N3NbTa2 (P-6, hexagonal)
functional: vdW-DF2
mean atomic volume: 12 A^3/atom

ordered SnCdSe1.5Te0.5 (Pmmm, orthorhombic), (001) plane strained biaxially by +2.25%, remaining dimensions unchanged
functional: PET-OMAD-S (machine-learned potential)
ΔE vs. the undeformed cell: 9.866 meV per atom
mean in-plane stress (negative in compression): 2.627 GPa

BiMgRb (P4/nmm, tetragonal)
functional: PET-OMAD-S (machine-learned potential)
formation enthalpy: -0.5 eV atom⁻¹

ordered CsPbBr1.5I1.5 (Pmmm, orthorhombic), at p = 1 GPa
functional: PBEsol
longest Cs bond length in the first coordination shell: 4.388 Å
volume change: -4.595 %

Ba4MnNbO8 (Cmmm)
functional: PBE+U
lattice constant a: 5.881 Å
unit-cell parameter b: 13.20 Å
unit-cell edge length c: 5.868 Å

Fe (Fm-3m), spins ferromagnetic
functional: PBEsol
mean atomic volume: 10 A^3/atom
measured: Fe (Fm-3m): volume 11.58 Å³/atom (diffraction)

ordered MgGe0.5Si0.5O3 (R3, rhombohedral)
functional: PBE
mean atomic volume: 10 A^3/atom

ordered Cd0.25Zn0.75O (Cm, monoclinic), at p = 4 GPa
functional: PBE
harmonic average of the effective mass of holes over crystal directions: 0.246 m_0

YGaAlN3 (Imm2), at 4 GPa
functional: PBE
electron effective mass m*: 0.19 m_0

CsO8P2Sb (P-3, trigonal), +1.6% [0001] uniaxial strain, lateral dimensions fixed
functional: PBEsol
electron effective mass m*: 1.05 m_0

CN8Si5 (I-4, tetragonal)
functional: PBEsol
computed E_gap: 2.1 eV

AlB2-type B2Ho, (0001) plane strained biaxially by +2%, remaining dimensions unchanged
functional: PBE
remark: doubtful
N(E) within ~0.2 eV of E_F: 0.657 states/eV per atom
spin polarization near the Fermi level: -48.56 %

AgAl2S4 (I4/mmm, tetragonal), cell parameters taken from AgIn2S4
functional: PBE
average distance from each atom to its closest neighbor: 2.281 Å
avg. 1NN shell distance (Al site): 2.133 Å

MnO4Si (Cmmm, orthorhombic)
functional: PET-OMat-S (machine-learned potential)
remark: not the ground state
isotropic shear modulus μ (Hill approximation): 123.1 GPa
Young's modulus (Voigt–Reuss–Hill average): 314.9 GPa
Poisson's ratio (Voigt–Reuss–Hill average): 0.279
longitudinal acoustic velocity (polycrystalline average): 9.333 km/s
transverse wave speed c_T in a polycrystalline solid: 5.170 km/s
elastic-constant Debye temperature T_D: 829.5 K

ordered GaP0.25As0.25Sb0.5 (Cm, monoclinic), (001) plane strained biaxially by +1.6%, remaining dimensions unchanged
functional: SevenNet-0 (machine-learned potential)
ΔE vs. the undeformed cell: 4.223 meV per atom
mean in-plane stress (negative in compression): 1.577 GPa

InB2N2P (Amm2)
functional: r2SCAN+rVV10
mean atomic volume: 14 A^3/atom

inverse perovskite AlNTi3
functional: PET-MAD-S 1.6 (machine-learned potential)
frequency of the lowest Γ-point optical mode (negative values denote imaginary frequencies): 219.9 1/cm

HfTi3Si8 (C222)
functional: TPSS
remark: doubtful: it includes the strain energy of another functional's geometry
formation enthalpy: -0.6 eV atom⁻¹

MoSi2-type FeAl2 (I4/mmm)
functional: PBEsol
mass density: 4.872 g/cm³
average distance from each atom to its closest neighbor: 2.467 Å
lattice constant a: 2.972 Å
unit-cell edge length c: 8.478 Å
average Fe-site bond length (14 nearest neighbors): 2.680 Å
measured: a = 3.031, c = 8.496 Å (powder XRD)

TaNb3N4 (P3m1), at 3 GPa
functional: PW91
N(E) within ~0.2 eV of E_F: 0.543 states/eV per atom

SnPb (Fm-3m), on the lattice of SnSb
functional: PBE
Poisson's ratio (Voigt–Reuss–Hill average): 0.404

Ag5NiSn2 (Pmm2, orthorhombic), at p = 12 GPa
functional: LDA
longest Sn bond length in the first coordination shell: 2.909 Å
volume change: -7.480 %

ordered Cd0.6Zn0.4S0.6Se0.4 (R3m, rhombohedral), under uniaxial strain of -4.5% in the [1-100] direction
functional: PBEsol
mean transverse strain ε_trans: 1.573 %

C5Sn3V2Zr (P6_3/mmc, hexagonal)
functional: PBE
magnetic moment per atom: 0.0 μ_B/atom